Computed values

With LDA, we obtain for Cd4Se3S (P-43m) a mixing energy relative to CdS and CdSe in the F-43m structure of 3.724 meV per atom.
Calculations on the (110) face of cubic GaP (slab thickness = 13.6 Å) with HSE06@PBE yield a VBM depth below vacuum of 5.74 eV. Experimentally, it has an ionisation energy of 5.95 eV ((110) face).
With r²SCAN, we obtain for N substituting for O (next to 3 Mg and 1 Zn) in MgZnO2 (P3m1) (1 in 18) a cell spin magnetic moment of 1 μ_B and a largest on-site spin moment of 0.522 μ_B.
With PBE+D3(BJ), we obtain for ordered InTe0.25Se0.25S0.5 (#156) a bulk modulus B of 27 GPa.
With PBEsol, we obtain for the (100) face of MnCoB2 (#31) (slab thickness = 6.0 Å) a vacuum work function of 5.02 eV.
With SevenNet-0 (machine-learned potential), we obtain for a two-dimensional crystal of SbGaSe2Te (#160) (thickness 1 layer) (remark: doubtful: it includes the strain energy of another functional's geometry) a cleavage energy of -0.14 J m-2.
Calculations on a neutral Nb vacancy (site 2 of 2) in Nb2WMoS8 (Pmm2) (24-atom cell, from the pure elements) with LDA (remark: doubtful: it includes the strain energy of another functional's geometry) yield an E_f of 5.98 eV.
Calculations on MgZn3O4 (Pm) with mBJ yield an average electron effective mass of 0.37 mₑ.
With PBEsol, we obtain for a (111)-oriented film of CoSi2 (thickness ≈ 9 Å, Cu substituted for the outermost Si) a vacuum work function of 4.47 eV.
With HSE03, we obtain for 1T-SnS2 a theoretical band gap of 1.90 eV. Experiment gives SnS2 (P-3m1) a band gap of 2.22 eV (hexagonal, 300 K).
Calculations on the (10-10) face of Pd2Si (#189) (slab thickness = 11.2 Å) with PBEsol yield a density of states within about 0.2 eV of the Fermi energy of 0.269 states/eV per atom.
Calculations on the (110) surface of Nb4V2C3 (C2/m) (6.0 Å film) with PBE yield a density of states within about 0.2 eV of the Fermi energy of 0.926 states/eV per atom.
Calculations on the (010) face of orthorhombic PtSi (#62) (slab thickness = 5.5 Å) with AM05 (remark: doubtful: the result may have an error that comes from the set-up or the analysis) yield a density of states within about 0.4 eV of the Fermi energy of 0.464 states/eV per atom.
With PBEsol+D3, we obtain for Mg substituting for In (next to 3 P and 1 Sb) in In4Al4P4Sb3As (R3m) (1 in 8) (remark: doubtful: it includes the strain energy of another functional's geometry) a ΔE_sub of -0.02 eV.
Calculations on ordered Sc0.6In0.2Al0.2N (#160) with PBEsol yield a bulk modulus B of 213 GPa.
With LDA, we obtain for a Vac_Na^× center (site 1 of 3) in KNa5S6 (#38) (36 atoms per supercell, pure elements as reference) (remark: doubtful) an E_f of 2.48 eV.
With PBE+D3(BJ), we obtain for a Hf_Zr center in ZrSn2S4Se2 (#156) (1 out of 4) an a-axis length of 3.703 Å, a unit-cell edge length c of 17.61 Å, a ⟨d⟩ from the doped site to its 6 NNs of 2.607 Å and a ΔV/V (per-atom volumes) of -0.030 %.
With HSEsol, we obtain for the (111) face of vacancy-ordered double perovskite Rb2TiCl6 (slab thickness = 5.9 Å) a theoretical Eg (direct) of 3.593 eV.
With r²SCAN, we obtain for a Ti_Zr center in ordered Hf0.5Zr0.5O2 (#7) (1 out of 4) a ΔE_sub of 1.66 eV.
With PBE0, we obtain for ordered In0.75Al0.25N (#8) a theoretical widest band gap in the vicinity of the Fermi level of 2.135 eV and a theoretical E_LUMO − E_HOMO of 2.135 eV.
With PBE, we obtain for In2Sc3AlN6 (#8) (remark: doubtful: it includes the strain energy of another functional's geometry) a formation energy per atom of -0.97 eV atom⁻¹.
Calculations on the (100) surface of AlGaN2 (P-4m2) (14.1 Å film) with r²SCAN yield a surface energy per unit area of 2.26 J m-2.
With rev-vdW-DF2, we obtain for the (10-10) surface of CSi2 (P-3m1) (11.1 Å film) a density of states within about 0.2 eV of the Fermi energy of 0.214 states/eV per atom.
With PET-OMAD-S (machine-learned potential), we obtain for Cu4Al3 (#12) (remark: without LO-TO splitting) a maximum zone-center phonon frequency (no LO-TO splitting) of 330 cm^-1.